DFT results

In1 Lu2 Pd2 in #127; r²SCAN; N(E) within ~0.4 eV of EF 0.532 states/eV per atom
Zr3CN2 in I4/mmm, (001) surface, 13.8 Å film; r²SCAN; calculated Eg 0.0 eV
rhombohedral germanium selenide; PBE; calculated widest DOS gap near the Fermi level EF 0.434 eV; calculated electronic gap between occupied and empty levels 0.434 eV; vs expt.: GeSe (orthorhombic, Pnma): band gap = 1.16 eV
VO2 (vanadium dioxide) in #62, (010) face, 5.7 Å thin film; PBEsol; max. atomic spin moment ms 1.034 μ_B
Si4CGe3 in Cm, neutral Si vacancy (site 1 of 4), 32-atom cell; r²SCAN; N(E) within ~0.4 eV of EF 0.172 states/eV per atom
O6 Sn1 Ti2 in #21; PBE (remark: doubtful: it includes the strain energy of another functional's geometry); enthalpy of mixing ΔH_mix from the P6222 end members TiO2 and SnO2 -12.63 meV per atom
CdPbSSe in R3m, (11-20) surface, 8.2 Å film; PBEsol; surface energy 0.4 J/m^2
As2 In5 P3 in #160; PET-OMat-S (machine-learned potential) (remark: without LO-TO splitting); top zone-centre optical mode 308 1/cm
B20 PtAl(001), 4.9 Å thin film; r2SCAN+rVV10 (remark: doubtful: it includes the strain energy of another functional's geometry); surface energy 1.8 J/m^2
2H-molybdenum ditelluride, two-dimensional crystal, 2-layer slab; rev-vdW-DF2; conduction band minimum below the vacuum level 4.1 eV; vs expt.: MoTe2 (P63/mmc): electron affinity = 4.14 eV (film, 5.6 nm, UPS valence edge combined with the Tauc gap)
Al2 Ga3 In1 Sb6(10-10) in #157, 19.7 Å thin film; PW91; conduction band minimum below the vacuum level 4.0 eV
Nb1 S8 W3 in #25; rev-vdW-DF2; N(E) within ~0.4 eV of EF 0.226 states/eV per atom
Hf1 N3 Zr2 in #164; PBEsol; lattice constant a 3.200 Å; lattice parameter c 7.871 Å; density ρ 9.584 g/cm³; mean NN distance 2.254 Å; shortest interatomic distance 2.245 Å
beta-molybdenum digermanide in #139, W atom occupying a Mo lattice site (W(Mo)), 1-in-9 replacement; PBE; N(E) within ~0.4 eV of EF 0.272 states/eV per atom
karrooite (magnesium dititanate) in #63, (001) face, 5.1 Å thin film; rev-vdW-DF2 (remark: doubtful: it includes the strain energy of another functional's geometry); surface energy 1.4 J/m^2
InGaAlAs3 in Imm2; PET-OMat-S (machine-learned potential) (remark: without LO-TO splitting); top zone-centre optical mode 348 1/cm
Al1 As3 Ga3 P1 in #8, Ge atom occupying a Ga lattice site (Ge(Ga)) (next to 4 As), 16.7% Ge doping; PBE; lattice constant a 13.38 Å; b-axis length 4.049 Å; lattice parameter c 7.007 Å; doped-site bond distance d_avg, averaged over the 4 nearest neighbours 2.536 Å; relative change in volume per atom 1.758 %
Ta, (110) film, about 14 Å thick, with Au for the outermost Ta; PBE; work function 4.3 eV
MoPt2-type VNi2(001), 7.5 Å thin film; WC; work function 4.5 eV
HfTiSi2O8 in I-4m2, neutral Ti-on-Si antisite (site 1 of 2), 36-atom cell; RPBE; calculated widest DOS gap near the Fermi level EF 2.646 eV; calculated electronic gap between occupied and empty levels 2.646 eV
C3 Ge2 Si5 in #5, Al atom occupying a Si lattice site (Al(Si)) (site 3 of 3), 6.67% Al doping; PBEsol; lattice constant a 10.48 Å; b-axis length 4.832 Å; lattice parameter c 7.562 Å; doped-site bond distance d_avg, averaged over the 2 nearest neighbours 2.038 Å; relative change in volume per atom 0.372 %
I4 Li1 Na3 in #221; SevenNet-0 (machine-learned potential); mean atomic volume 33 Å3/atom
C3 Nb2 Ta1(010) in #71, 6.7 Å thin film; PBEsol; surface energy 1.8 J/m^2
c-boron nitride, neutral native B interstitial (B(i)), 32-atom simulation cell, B-rich chemical potentials; r2SCAN+rVV10; ΔEf 12.0 eV